First-principles data

vdW-DF-cx gives LiV3O8 [P21/m, monoclinic] an average volume per atom of 11.3 Å³/atom. Measurements on it find a volume of 11.48 Å³/atom (diffraction).

AM05 predicts that schreibersite (Fe3P) has an average volume per atom of 10.6 Å³/atom.

GGA-PBE gives Li3NiCoMnO6 [C2, monoclinic] an average volume per atom of 8.6 Å³/atom.

revPBE+D3 gives BaNd2ZnO5 [I4/mcm] an average volume per atom of 14.7 Å³/atom. Experimentally, BaNd2ZnO5 (I4/mcm) has a volume of 14.72 Å³/atom (diffraction).

MS2 predicts that TaNi3 [P21/m] has an average volume per atom of 11.8 Å³/atom. Experiment gives TaNi3 (Pmmn) a volume of 12.34 Å³/atom (diffraction).

MACE-MPA-0 (a learned potential that was trained on PBE), at its own relaxed structure and not DFT's gives Ru2TiGe [Fm-3m] an average volume per atom of 14.0 Å³/atom.

r²SCAN gives RbTi2(PO4)3 [R-3c, rhombohedral] an average volume per atom of 13.2 Å³/atom. Experimentally, RbTi2(PO4)3 (R-3c) has a volume of 12.97 Å³/atom (295 K, diffraction).

B3LYP predicts that Fe3Al2Si4 [Cmcm, orthorhombic] has an average volume per atom of 12.4 Å³/atom. In experiments on it, the volume is 12.81 Å³/atom (293 K, diffraction).

revPBE+D3 predicts that In4(P2S6)3 [P21/c, monoclinic] has an average volume per atom of 21.2 Å³/atom. In the lab, In4(P2S6)3 (P21/c) shows a volume of 22.39 Å³/atom (diffraction).

AM05 predicts that KSi2P3 [C2/c, monoclinic] has an average volume per atom of 22.5 Å³/atom. Experimentally, KSi2P3 (C2/c) has a volume of 22.44 Å³/atom (296 K, diffraction).

revPBE+D3 predicts that K2CuGa3Se6 [C2/c, monoclinic] has an average volume per atom of 25.7 Å³/atom. When it is measured, the volume is 26.18 Å³/atom (293 K, diffraction).

BLYP predicts that ScAg2 [I4/mmm, tetragonal] has an average volume per atom of 20.1 Å³/atom.

vdW-DF3-opt2 predicts that KEuGeS4 [P21, monoclinic] has an average volume per atom of 25.1 Å³/atom. In the lab, it shows a volume of 25.33 Å³/atom (167 K, diffraction).

optB86b-vdW predicts that GaBr3 [P21/c, monoclinic] has an average volume per atom of 31.9 Å³/atom. In experiments on it, the volume is 32.76 Å³/atom (diffraction).

AM05 predicts that NbMn2 [P63/mmc, hexagonal] has an average volume per atom of 12.7 Å³/atom.

LDA gives TlBiTe2 [R-3m, rhombohedral] an average volume per atom of 32.6 Å³/atom.

MS2 gives apatite Ca5(PO4)3F an average volume per atom of 12.4 Å³/atom. Experiment gives it a volume of 12.52 Å³/atom (diffraction).

MS2 gives ilmenite-type CoTiO3 an average volume per atom of 10.2 Å³/atom. Experiment gives CoTiO3 (R-3) a volume of 10.31 Å³/atom (diffraction).

LDA predicts that Cd4As2Br3 [Pa-3, cubic] has an average volume per atom of 26.6 Å³/atom. Experiment gives it a volume of 27.95 Å³/atom (150 K, diffraction).

r2SCAN+D4 gives rock-salt SrS [Fm-3m, cubic] an average volume per atom of 27.4 Å³/atom. When SrS (Fm-3m) is measured, the volume is 27.14 Å³/atom (diffraction).

HSEsol gives Mo2BC [Cmcm] an average volume per atom of 10.0 Å³/atom.

HSE predicts that Magnéli phase W10O29 has an average volume per atom of 13.7 Å³/atom. Experimentally, it has a volume of 13.67 Å³/atom (diffraction).

optB88-vdW predicts that tetragonal Mo2N has an average volume per atom of 12.1 Å³/atom. In experiments on it, the volume is 11.76 Å³/atom (diffraction).

revTPSS gives ilmenite NaBiO3 an average volume per atom of 14.8 Å³/atom. As measured, it has a volume of 14.30 Å³/atom (diffraction).